[SevenNet-l3i5 (machine-learned potential)] CoAs (Pnma), (010) surface, 3.5 Å film: surface energy = 0.65 J/m²
[r2SCAN+rVV10] alpha-SnO (No. 129): formation energy = -1.45 eV per atom; vs experiment: formation enthalpy = -285.8 kJ/mol (romarchite)
[DFT (PBEsol)] ZrSnGeSiO8 (No. 6): mean electronic relative permittivity = 4.528, long-wavelength refractive index (mean over directions) = 2.128
[r2SCAN meta-GGA] Hf3Si2 (No. 127), point defect Zr_Hf (6-fold site), 16.7% Zr substitution: density of states within about 0.4 eV of the Fermi level = 0.634 states/eV per atom
[DFT-LDA] Pb2SnSe2Te (I4/mmm) (remark: without LO-TO splitting): highest zone-center phonon = 111 cm⁻¹
[mBJ] InYAl2N4 (No. 111): calculated widest gap near the Fermi level = 2.378 eV, calculated gap between filled and empty levels = 2.378 eV
[WC] L12 Ni3Pd (No. 221), (111) surface plane, d_slab = 4.2 Å: magnetic moment = 0.62 μB per atom
[revPBE] FeB, film with its surfaces parallel to the (001) planes, ≈8-Å-thick layer: work function = 4.61 eV
[HSEsol] hexagonal delafossite ScCuO2, (11-20) surface plane, d_slab = 6.4 Å: calculated smallest direct gap = 3.483 eV; vs experiment: bulk ScCuO2 (3-layer polytype, R-3m): optical gap = 3.88 eV (powder, UV-vis absorption spectra)
[DFT (PBEsol)] MgCo2 (P63/mmc), (10-10) surface, 8.2 Å film: surface energy = 1.77 J/m²
[DFT (PBE)] ordered HfTa0.5Nb0.5C2 (No. 12), (010) surface plane, d_slab = 8.1 Å: density of states within about 0.2 eV of the Fermi level = 0.281 states/eV per atom
[PW91] L12 Ag3In, (111) surface plane, d_slab = 12.2 Å (remark: doubtful: it includes the strain energy of another functional's geometry): surface energy = 0.55 J/m²
[DFT (PBEsol)] r-TiAl2, (001) surface plane, d_slab = 18.1 Å: surface energy = 1.76 J/m²
[r2SCAN+D3(BJ)] ordered WS0.5SeTe0.5 (No. 8): electron effective mass = 0.51 electron masses
[r2SCAN meta-GGA] HfZrCO (No. 160), (11-20) surface plane, d_slab = 8.1 Å: work function = 3.21 eV
[r2SCAN meta-GGA] NbMoN2 (No. 25): lattice constant a = 2.855 Å, lattice constant b = 2.907 Å, lattice constant c = 5.037 Å
[DFT-LDA] TaWS3Se, Br substituting for Se in a sheet, 25% Br (remark: doubtful): work function = 5.57 eV
[DFT (PBEsol)] InGaAlP3 (No. 156), (11-20) surface plane, d_slab = 5.9 Å: surface energy = 0.85 J/m²
[DFT-LDA] ordered Al0.25Ga0.75Te0.5Se0.5 (No. 156): formation energy = -0.44 eV per atom
[PET-OMat-S (machine-learned potential)] C40 WSi2, (0001) surface plane, d_slab = 4.4 Å: surface energy = 1.91 J/m²
[DFT (PBE)] HfSnGeSiO8 (No. 2): volume = 10.7 Å³ per atom
[r2SCAN+rVV10] IrCoSi2 (No. 4): calculated band gap = 0.00 eV
[PBE+U] Li3SrGaTe4 (No. 215), point defect Hg_Ga, sublattice concentration 1/4 (remark: doubtful): net spin moment of the cell = 0.993 μB
[DFT (PBE)] ordered Ga0.5Al0.5N (No. 156), (11-20) surface plane, d_slab = 4.8 Å: mean distance to the nearest neighbour = 1.857 Å, distance between the film's outermost nuclei = 3.317 Å, shortest distance between two atoms = 1.792 Å